Simulation summary

DFT (r2SCAN) predicts that K2Mo4O13 [P-1] has a cell volume per atom of 15.0 A^3/atom. When it is measured, the volume is 14.75 Å³/atom (diffraction).

DFT (r2SCAN) predicts that MoRhIr2 [#40] has a real dielectric function ε1(633 nm) of 11 and an Im(ε) at 633 nm of 48.